ordered Cs0.5Rb0.5LiMgO2 (Cm, no. 8); MACE-MPA-0+D3(BJ) (machine-learned potential); E_form -2.12 eV atom⁻¹
Ca2Pd3Si (R-3m); DFT-HSE06; V/N 18.4 Å^3/atom
ZnWF6 (P312, no. 149); RPA@r2SCAN (remark: doubtful: a missing or small moment may come from starting with too little spin, or none); E_form -2.39 eV atom⁻¹
ordered Mg0.4Zn0.6S0.8Se0.2 (I-4m2, no. 119); DFT-PBEsol (remark: doubtful: two programs disagree under PBEsol); lowest Γ-point phonon frequency excluding acoustic modes (imaginary reported as negative) 53.19 cm-1
SrSbBiO6 (P312), -1.5% uniaxial strain along [11-20]; r2SCAN0; calculated bandgap 4.38 eV
CuNi2AuN (P4/mmm, no. 123); DFT-r2SCAN (remark: without LO-TO splitting); highest phonon wavenumber at q = 0 (without LO–TO splitting) 558 cm-1
strontium orthosilicate (Sr2SiO4) (Fddd, no. 70); DFT-PBEsol; ε(0) 8.8
Li6SbO5I (F-43m, no. 216); r2SCAN+D3(BJ)-ATM; V/N 12.7 Å^3/atom
Ga3N2P (P31m); DFT-PBEsol (remark: doubtful: the gap is so narrow that the bands may be crossed or inverted); calculated bandgap 0.10 eV
La3Bi6Sb2As (C2/m); SOGGA11 (remark: doubtful: the cell isn't fully relaxed); electronic density of states near the Fermi level (within about 0.4 eV) 0.525 states/eV per atom; mixing energy relative to LaBi2Sb and LaBi2As in the P4/mmm structure -16.52 meV atom⁻¹
Hf2Zr2CN (Cmmm, no. 65); DFT-PBEsol; E_form -1.02 eV atom⁻¹
Ni3Sn (P63/mmc, no. 194), +0.8% biaxial strain in the (0001) plane; DFT-HSE06; V/N 12.6 Å^3/atom; vs experiment: unstrained Ni3Sn (P63/mmc): volume = 12.89 Å³/atom (diffraction)
tetragonal silicon disulfide (I-42d, no. 122), +1.6% biaxial strain in the (001) plane; PET-OMat-S (machine-learned potential) (remark: without LO-TO splitting); highest phonon wavenumber at q = 0 (without LO–TO splitting) 526 cm-1; vs experiment: unstrained SiS2 (bulk chain structure of edge-sharing tetrahedra, Ibam): highest zone-centre phonon = 630 cm⁻¹ (Raman)
Gd3CsNa2S6 (C2/m); DFT-r2SCAN (remark: without LO-TO splitting); highest phonon wavenumber at q = 0 (without LO–TO splitting) 282 cm-1
PdPt3Ag (C2/c, no. 15); DFT-r2SCAN; average Pt-site bond length (12 nearest neighbors) 2.798 Å
strontium digallide (SrGa2) (P6/mmm, no. 191), on the lattice of LaGa2; r2SCAN+SOC; calculated bandgap 0.00 eV
silver tricyanomethanide (AgC4N3) (Ima2, no. 46); r2SCAN+D3(BJ); calculated Eg^dir 3.746 eV
MgCdSe2 (Pmc21); DFT-r2SCAN; V/N 27.5 Å^3/atom
ordered Mg0.25Cd0.5Hg0.25S0.25Se0.75 (Pm, no. 6); DFT-r2SCAN; V/N 27.4 Å^3/atom
Sb4O7 (P-1, no. 2); MACE-MPA-0+D3(BJ) (machine-learned potential); V/N 14.8 Å^3/atom
MgSc2Rh (P4mm), at 6 GPa; LDA (VWN); electronic density of states near the Fermi level (within about 0.2 eV) 1.385 states/eV per atom; mean Fermi velocity ⟨vF⟩ 1.649 10⁵ m/s; largest atomic spin magnetic moment 0.000 μB
MgMnPt4Au2N2 (I4/mmm, no. 139); DFT (LDA) (remark: not the ground state; doubtful: it includes the strain energy of another functional's geometry); E_form -0.13 eV atom⁻¹
BaRhAu2 (R-3m, no. 166), on the lattice of BaRhCu2; HSE03+SOC; electronic density of states near the Fermi level (within about 0.2 eV) 0.541 states/eV per atom; mean Fermi velocity ⟨vF⟩ 4.746 10⁵ m/s
ThTeF2 (Pmmn), -0.8% uniaxial strain along [001]; Hartree-Fock; lowest Γ-point phonon frequency excluding acoustic modes (imaginary reported as negative) 63.44 cm-1
Ba2Au2CoO2Se2 (I4/mmm); PET-OMat-S (machine-learned potential); lowest Γ-point phonon frequency excluding acoustic modes (imaginary reported as negative) -50.88 cm-1
NaBaHgAs (F-43m, no. 216); PET-OMAD-S (machine-learned potential); bulk elastic modulus 32 GPa
Cs2Cd2SPo2 (C2/m, no. 12), +1% uniaxial strain along [001]; DFT-PBEsol; ΔE vs. the undeformed cell 0.156 meV atom⁻¹; axial stress under uniaxial loading (tensile positive) 0.168 GPa
PbRuTeO6 (P312, no. 149), +2% biaxial strain in the (0001) plane, other dimensions held; DFT-HSE06 (remark: without LO-TO splitting); highest phonon wavenumber at q = 0 (without LO–TO splitting) 663 cm-1
CsRbTe (F-43m, no. 216); DFT-PBEsol; ε(0) 6.2
Hf2ZrS2Se4 (P3m1, no. 156); MN15; calculated bandgap 2.41 eV
rock-salt indium arsenide, +2% biaxial strain in the (001) plane; DFT-r2SCAN (remark: without LO-TO splitting); highest phonon wavenumber at q = 0 (without LO–TO splitting) 132 cm-1; vs experiment: unstrained InAs (F-43m): highest zone-centre phonon = 216.3 cm⁻¹ (Raman line scan)
kesterite Li2CuPS4; DFT (LDA); bulk elastic modulus 53 GPa